Simulation summary

2H-CuGaO2
functional: LDA
cell length a: 2.942 Å
c lattice constant: 11.32 Å
mass density: 6.467 g/cm^3
mean NN distance: 1.862 Å
distance from gallium to the closest atom in its first coordination shell: 1.974 Å
first-shell Ga bond distance (max.): 1.974 Å
experiment: CuGaO2 (R-3m): density 6.034 g/cm³ (X-ray)

CaPd2ZrSn2 in R3m
functional: SevenNet-l3i5 (machine-learned potential)
elastic stiffness coefficient c44: 21.78 GPa
Voigt-Reuss-Hill Poisson ratio ν_VRH: 0.366
longitudinal wave velocity of the polycrystalline aggregate: 3.996 km s⁻¹
shear sound speed (polycrystalline): 1.835 km s⁻¹
Debye temperature from elastic constants: 214.2 K

FeMnNi2 in #47, (100)-plane biaxial strain: +2%, cell clamped out of plane
functional: RPBE
total magnetic moment per atom: 1.91 μ_B/atom

C2Ge2NbZr3 in #35
functional: r2SCAN
mass density: 5.490 g/cm^3
mean NN distance: 2.207 Å
cell length a: 7.116 Å
unit-cell edge length b: 7.144 Å
c lattice constant: 6.377 Å
mean Nb-site bond distance (CN = 4): 2.329 Å

Ge5SiSn2 in #156, -0.8% (0001) biaxial strain
functional: PBEsol
remark: doubtful
energy relative to the unstrained structure: 1.689 meV per atom

IrCuAl2 in P4/mmm, -3% biaxial strain in the (100) plane, other dimensions held
functional: LDA
electronic density of states near the Fermi level (within about 0.2 eV): 0.276 states/eV per atom

naumannite (Ag2Se), -0.75% (001) biaxial strain
functional: LDA
remark: doubtful: it relaxed to a cell whose proportions differ from the given one's by over 8%
energy relative to the unstrained structure: 0.606 meV per atom
average in-plane normal stress (+ tensile, − compressive): -0.682 GPa

SnZn4SeTe4 in Cm
functional: PET-OMAD-S (machine-learned potential)
remark: without LO-TO splitting
maximum zone-center phonon frequency (no LO-TO splitting): 213 1/cm

Hf5N5O2 in #12
functional: LDA
remark: doubtful: it includes the strain energy of another functional's geometry
heat of formation: -2.47 eV atom⁻¹

Co3Cu3Fe2 in #115
functional: revTPSS
electronic density of states near the Fermi level (within about 0.2 eV): 0.658 states/eV per atom
spin polarisation of the electronic states near the Fermi level: -53.56 %
maximum local spin moment: 2.772 Bohr magnetons

Al2As3Ga2P in #115, +1% (001) biaxial strain
functional: r2SCAN+D3(BJ)-ATM
electron band mass: 0.20 m₀

C3HfMoTa in #164, uniaxial strain ∥ [11-20]: -1.5%
functional: PBEsol
electronic density of states near the Fermi level (within about 0.4 eV): 0.342 states/eV per atom
energy relative to the unstrained structure: 4.054 meV per atom
uniaxial stress (+ tensile, − compressive): -7.286 GPa

BeS in P63/mmc
functional: PBE
ΔE relative to the ZB phase: 515.3 meV per atom

HfO4Ti in #119, sheared by +1.5% between the [110] and [001] axes
functional: PBE
remark: doubtful: the cells may differ in a second way, such as a distortion that only some of them made, so their differences needn't come from the stated change
static relative permittivity: 48.2
experiment: unstrained HfO4Ti (alloy, Pbcn): static permittivity 33 (293 K, dielectric measurement at 1 kHz)

Al5As2NP2 in #160
functional: PET-MAD-S 1.6 (machine-learned potential)
remark: without LO-TO splitting
maximum zone-center phonon frequency (no LO-TO splitting): 713 1/cm

Ge3Sc2Te6 in #160
functional: LDA
electronic density of states near the Fermi level (within about 0.4 eV): 0.242 states/eV per atom

D022 Al3Nb in #139
functional: PBE
average volume per atom: 16.0 Å³/atom

GeSi3Ta4 in #47
functional: r2SCAN
calculated electronic band gap: 0.00 eV

CrNbN2 in R-3m
functional: r2SCAN
electronic density of states near the Fermi level (within about 0.2 eV): 0.451 states/eV per atom
Fermi-surface average of v_F: 4.755 10⁵ m/s
spin polarisation of the electronic states near the Fermi level: 25.63 %
maximum local spin moment: 2.423 Bohr magnetons

Al7As8Ga in #12, ε = -2.25% along [100], all other strain components zero
functional: PET-OMAD-S (machine-learned potential)
energy relative to the unstrained structure: 4.580 meV per atom
uniaxial stress (+ tensile, − compressive): -3.740 GPa

In2S2Te in #139
functional: r2SCAN
cell length a: 4.845 Å
c lattice constant: 10.19 Å
mass density: 5.851 g/cm^3
mean NN distance: 2.837 Å

FeNbO6Pb2 in #123
functional: PBEsol
remark: doubtful
c lattice constant: 7.995 Å

AlIn2P2Sb in #44
functional: PBEsol
lowest zone-center optical phonon frequency (negative if imaginary): 50.17 1/cm

GaLu3N4 in #221
functional: MACE-MPA-0 (machine-learned potential)
isotropic shear modulus μ (Hill approximation): 126.2 GPa
isotropic Young's modulus in the Voigt–Reuss–Hill (VRH) scheme: 310.4 GPa
elastic stiffness coefficient c11: 370.8 GPa
elastic stiffness coefficient c12: 102.1 GPa
elastic stiffness coefficient c44: 121.0 GPa

In2Al3P2As3 in R3m, -1% biaxial strain in the (11-20) plane
functional: SCAN
calculated electronic band gap: 1.14 eV

InPtZn in #74, uniaxial strain ∥ [001]: +2.4%
functional: PET-OMat-S (machine-learned potential)
average volume per atom: 17.8 Å³/atom

InSb3Se2Te4, freestanding sheet
functional: PBE
calculated electronic band gap: 0.51 eV

AgCoO2 in #166, uniaxial strain ∥ [0001]: +1.5%
functional: PBE+U
lowest zone-center optical phonon frequency (negative if imaginary): 90.34 1/cm

CaIrO3 in Cmcm
functional: PBEsol
total magnetic moment per atom: 0.11 μ_B/atom
experiment: saturation moment per atom 0.008 μB (polycrystal, 5 K, SQUID magnetometry)

Pt2Se3Te in #10, -1% (001) biaxial strain
functional: LDA
remark: doubtful
electronic density of states near the Fermi level (within about 0.4 eV): 0.279 states/eV per atom

RuNiSi4 in R-3m
functional: PBEsol
average volume per atom: 13.9 Å³/atom

GaLuSn in #74
functional: PBEsol+D3(BJ)
electronic density of states near the Fermi level (within about 0.2 eV): 0.522 states/eV per atom